formula; symmetry; case; experiment; functional; remark; result
Pd2NiTe2; Ibam; (010) surface, 11.3 Å film; -; r2SCAN+rVV10; -; electronic density of states near the Fermi level (within about 0.2 eV) 0.503 states/eV per atom
BaCaCdPAs(010) surface; #36; 8.6 Å slab; -; HSE12s; -; electron affinity 1.50 eV
PbMn2Cl6; P-31m; (11-20) surface, 12.9 Å film; -; r2SCAN+rVV10; doubtful: it includes the strain energy of another functional's geometry; γ_surf 0.35 J/m^2
calcium iridium gallium silicide CaIr₂GaSi; -; (100) surface slab, thickness: approx. 8 Å, indexing: ordered cell, substitution: La for outermost Ca; -; vdW-DF; doubtful; electronic density of states near the Fermi level (within about 0.2 eV) 0.404 states/eV per atom
yttrium platinum silicide Y₂Pt₅Si₂; #123; Ca dopant on an Y site (12-fold site), substituted fraction x = 1/8; -; PET-MAD-S 1.6 (machine-learned potential); -; energy of substitution 1.01 eV
Pb₄Si₄Ge₅C₃; #44; -; -; DFT-r2SCAN; doubtful: the cell and its end members may not have kept one structure; alloy formation enthalpy from the Amm2 parent compounds PbSiGe₂ and PbSiC₂ 119.7 meV/atom
U₂S₃OCl₄; #160; -; -; r2SCAN+D3(BJ); -; "calculated density 4.687 g/cm3; avg. NN distance r_NN 2.414 Å; lattice constant a 4.973 Å; cell length c 36.23 Å; average O nearest-neighbor distance 1.750 Å; average S nearest-neighbor distance 2.269 Å"
Ni₂CuIn₂ intermetallic; #156; (112̄0) surface plane, 6.3 Å slab; -; DFT-HSE06; -; work function 4.43 eV
SrCaSe₃S; #39; -; -; SevenNet-l3i5 (machine-learned potential); -; "transverse elastic wave velocity in the polycrystal 2.224 km s⁻¹; Debye temperature Θ_D from the average sound velocity 250.9 K"
CaIr2SiGe; I4mm; neutral Ca vacancy, 25-atom cell, from the pure elements; -; DFT-PBEsol; -; defect formation energy 3.55 eV
Ru2IrSi3; P4/mmm; (101) surface, 5.6 Å film; -; DFT-HSE06; -; work function 4.43 eV
SnO2; P6222; -; SnO2 (P42/mnm): volume = 11.91 Å³/atom (diffraction); SG4; -; volume per atom 22.8 Å3/atom
scandium telluride Sc₂Te₃; #148; (112̄0) surface plane, 7.0 Å slab; -; DFT-PBEsol; -; electron affinity 4.64 eV
Mo4BSi; P4/mcc; -; -; DFT-PBEsol; -; volume per atom 13.1 Å3/atom
TiNb₂Ga₂ intermetallic; -; (100) surface slab, thickness: approx. 14 Å, indexing: ordered cell, substitution: Ge for outermost Ga; -; DFT-PBEsol; -; "avg. NN distance r_NN 2.573 Å; thickness d from the bottommost to the topmost atom 12.23 Å; substituent–host NN distance in the slab 2.527 Å"
Ta3HfO8; Pmmm; -; -; DFT-PBEsol; -; calculated VBM–CBM gap 0.00 eV